Calculated properties

Task: estimate the TPSS result for Co2PtNi (Pmmm).
Answer: density of states within about 0.4 eV of the Fermi energy 1.053 states/eV per atom, spin polarisation in the vicinity of the Fermi level -65.15 % and maximum local spin moment 1.766 μ_B

Task: estimate the RPBE result for Co9Ta2W (R3m, rhombohedral).
Answer: density of states within about 0.4 eV of the Fermi energy 0.932 states/eV per atom

Q: What does PBE give for Zr replacing Ti in ordered Hf0.5Ti0.5Si (Pmn2_1, orthorhombic) (dopant: Zr, 25%)?
A: The density of states within about 0.4 eV of the Fermi energy is 0.333 states/eV per atom.

Task: estimate the r²SCAN result for Ag replacing Ir in Al4CuIr (R-3m, rhombohedral) (on 1 of 4 sublattice sites).
Answer: density of states within about 0.4 eV of the Fermi energy 0.356 states/eV per atom

Task: estimate the r²SCAN result for a neutral C interstitial in cubic ReO3 (Pm-3m) (32-atom cell) (remark: doubtful).
Answer: density of states within about 0.4 eV of the Fermi energy 0.265 states/eV per atom

Task: estimate the rev-vdW-DF2 result for N replacing O (site 1 of 3) in CuO6Sn5 (P4mm, tetragonal) (dopant: N, 8.33%).
Answer: density of states within about 0.4 eV of the Fermi energy 0.192 states/eV per atom

Q: What does PBE give for L10 FePt (+1.6% biaxial strain in the (001) plane)?
A: The density of states within about 0.4 eV of the Fermi energy is 0.790 states/eV per atom, the spin polarisation in the vicinity of the Fermi level is -48.50 % and the maximum local spin moment is 2.987 μ_B.
When FePt (P4/mmm) is measured, the ordered moment is 2.8 μB (for Fe, by neutron diffraction, on a bulk sample).

Q: What does rSCAN give for S2Se2SnZr (P2/m, monoclinic) (with +3% equibiaxial strain parallel to (100) in the ordered crystal's frame)?
A: The density of states within about 0.4 eV of the Fermi energy is 0.176 states/eV per atom.

Q: What does PBEsol give for AuCuNi4Sn2 (R-3m, rhombohedral)?
A: The density of states within about 0.4 eV of the Fermi energy is 0.551 states/eV per atom.

Task: estimate the PBEsol result for HfN2Sc (P4/mmm, tetragonal).
Answer: density of states within about 0.4 eV of the Fermi energy 0.202 states/eV per atom, maximum zone-centre phonon frequency ω_max of the modelled cell 514.7 cm^-1 and energy of mixing ΔE_mix (reference states: HfN and ScN, both in space group Fm-3m) -87.94 meV/atom

Task: estimate the PBE result for TiTa2NbC4 (R3m).
Answer: density of states within about 0.4 eV of the Fermi energy 0.327 states/eV per atom

Task: estimate the PBEsol result for Si replacing N in AcN (P6_3mc, hexagonal) (dopant: Si, 16.7%) (remark: doubtful: a missing or small moment may come from starting with too little spin, or none).
Answer: density of states within about 0.4 eV of the Fermi energy 0.628 states/eV per atom

Q: What does r²SCAN give for BaSnGe2 (Cmcm)?
A: The density of states within about 0.4 eV of the Fermi energy is 0.320 states/eV per atom.

Q: What does BLYP give for Li2Mg (Cmcm, orthorhombic)?
A: The density of states within about 0.4 eV of the Fermi energy is 0.479 states/eV per atom.

Task: estimate the PBE result for a neutral Al-site vacancy (next to 4 N) in Al2AsGa2N3 (Cm, monoclinic) (periodic cell with 32 atoms).
Answer: density of states within about 0.4 eV of the Fermi energy 0.198 states/eV per atom

Q: What does PBEsol give for CoLaSi (P4/nmm, tetragonal)?
A: The density of states within about 0.4 eV of the Fermi energy is 0.680 states/eV per atom, the spin polarisation in the vicinity of the Fermi level is 13.66 % and the maximum local spin moment is 0.353 μ_B.